Calculated properties

Q: What does PBE give for Hf1 O5 W1 (I4mm) (at 9 GPa)?
A: The m_e* is 0.44 m_0.

Q: What does PBE give for Co3 Mn2 S2 (R-3m) (-4.5% biaxial (0001) strain at constant perpendicular cell length)?
A: The DOS within ~0.2 eV of E_F is 0.685 states/eV per atom, the spin polarisation of the electronic states near the Fermi level is 67.71 % and the maximum spin magnetic moment on a single atom is 3.337 Bohr magnetons.

Task: estimate the LDA result for Ge1 O4 Ti1 (Cmmm).
Answer: computed bandgap 1.18 eV

In experiments on CdS (P63mc), the volume is 25.12 Å³/atom (diffraction).
Q: What does PBEsol give for wurtzite CdS?
A: The volume per atom is 24.6 Å3/atom.

Task: estimate the PBEsol result for B2 In1 Sb3 (P3m1).
Answer: DOS within ~0.2 eV of E_F 0.367 states/eV per atom

Q: What does r2SCAN give for Co1 Ni1 Si4 (R-3m) (uniaxially strained by +1.5% along [11-20])?
A: The electronic DOS g(E_F) is 0.183 states/eV per atom.

Task: estimate the PET-OMat-S (machine-learned potential) result for Ba2 Cr1 S6 V1 (P-3m1).
Answer: elastic modulus C44 3.08 GPa and isotropic Poisson ratio (VRH) 0.388

Task: estimate the PET-MAD-S 1.6 (machine-learned potential) result for BAlSbAs (Cm).
Answer: ΔH_f 0.07 eV per atom